First-principles data

Calculations on cubic Li2AgSn (F-43m) (pressure: 5 GPa) with LDA yield a DOS near E_F (about ±0.2 eV) of 0.243 states/eV per atom and a mean magnitude of the group velocity on the Fermi surface of 10.64 10⁵ m/s.
With PBEsol, we obtain for CrMoN3F3 (Cm) a DOS near E_F (about ±0.2 eV) of 0.221 states/eV per atom, a spin polarisation of the electronic states near the Fermi level of 48.46 % and a largest local spin magnetic moment μ_spin of 0.965 Bohr magnetons.
With PW91, we obtain for A15 Mo3Ga a DOS near E_F (about ±0.2 eV) of 0.460 states/eV per atom.
With PBEsol, we obtain for tetragonal Cu2CoMnO4 (I-4m2) ((001) plane strained biaxially by -0.5%) a DOS near E_F (about ±0.2 eV) of 0.416 states/eV per atom, a spin polarisation of the electronic states near the Fermi level of 39.81 %, a largest local spin magnetic moment μ_spin of 3.569 Bohr magnetons, an E(ε) − E(0) of 0.470 meV per atom and an average in-plane normal stress (+ tensile, − compressive) of -1.527 GPa.
Calculations on trigonal TiS2 (P-3m1) (+3% biaxial strain in (0001), no Poisson relaxation) with GFN1-xTB (tight binding) (remark: doubtful: it relaxed to a cell whose proportions differ from the given one's by over 8%) yield a DOS near E_F (about ±0.2 eV) of 0.436 states/eV per atom, a mean magnitude of the group velocity on the Fermi surface of 0.960 10⁵ m/s, an E(ε) − E(0) of 13.31 meV per atom and an average in-plane normal stress (+ tensile, − compressive) of 3.662 GPa.
Calculations on trigonal SrMn2As2 (P-3m1) with r2SCAN (remark: not the ground state) yield a DOS near E_F (about ±0.2 eV) of 0.793 states/eV per atom, a spin polarisation of the electronic states near the Fermi level of -37.78 % and a largest local spin magnetic moment μ_spin of 3.201 Bohr magnetons. Measurements on SrMn2As2 (trigonal CaAl2Si2-type, P-3m1) find an ordered moment of 3.6 μB (for Mn, neutron diffraction).
With WC, we obtain for tetragonal MnFeCo2 (P4mm) (under uniaxial strain of -1% in the [100] direction) (remark: doubtful) a DOS near E_F (about ±0.2 eV) of 1.380 states/eV per atom, a mean magnitude of the group velocity on the Fermi surface of 2.666 10⁵ m/s, a spin polarisation of the electronic states near the Fermi level of -18.65 %, a largest local spin magnetic moment μ_spin of 1.829 Bohr magnetons, an E(ε) − E(0) of 1.425 meV per atom and a uniaxial normal stress (compression negative) of -3.963 GPa.
With PBE, we obtain for tetragonal TaSbS5 (I4mm) a DOS near E_F (about ±0.2 eV) of 0.448 states/eV per atom.
With PBE+D3(BJ), we obtain for tetragonal SnSiTe (P4/nmm) a DOS near E_F (about ±0.2 eV) of 0.422 states/eV per atom.
With r2SCAN, we obtain for tetragonal ErCoAgB2 (I-4m2) a DOS near E_F (about ±0.2 eV) of 1.437 states/eV per atom, a spin polarisation of the electronic states near the Fermi level of -65.05 % and a largest local spin magnetic moment μ_spin of 2.748 Bohr magnetons.
Calculations on SnAg2Ga (Fm-3m) (at 12 GPa) with r2SCAN yield a DOS near E_F (about ±0.2 eV) of 0.383 states/eV per atom and a mean magnitude of the group velocity on the Fermi surface of 12.51 10⁵ m/s.
Calculations on hexagonal TaNbN2 (P-6m2) with PBEsol yield a DOS near E_F (about ±0.2 eV) of 0.077 states/eV per atom.
With r²SCAN+rVV10, we obtain for NbTiS4 (P-3m1) (on the lattice of NbSnS4) a DOS near E_F (about ±0.2 eV) of 0.482 states/eV per atom.
Calculations on cubic VCo2Pb (Fm-3m) with r2SCAN yield a DOS near E_F (about ±0.2 eV) of 0.848 states/eV per atom, a mean magnitude of the group velocity on the Fermi surface of 1.477 10⁵ m/s, a spin polarisation of the electronic states near the Fermi level of 99.29 % and a largest local spin magnetic moment μ_spin of 1.183 Bohr magnetons.
Calculations on tetragonal Ba2MnNiO6 (P4/mmm) with PBEsol yield a DOS near E_F (about ±0.2 eV) of 0.980 states/eV per atom, a spin polarisation of the electronic states near the Fermi level of 3.84 % and a largest local spin magnetic moment μ_spin of 2.125 Bohr magnetons.
With PBEsol, we obtain for monoclinic Ni5Ge2Si3 (C2/m) a DOS near E_F (about ±0.2 eV) of 0.477 states/eV per atom.